CPO2NF2 (I-4): theory against experiment

### Volume
| source | value | notes |
|---|---|---|
| r2SCAN+D4 | 14.19 Å³/atom | calculated |
| r2SCAN+rVV10 | 13.79 Å³/atom | calculated |
| expt. | 14.95 Å³/atom | 135 K, diffraction |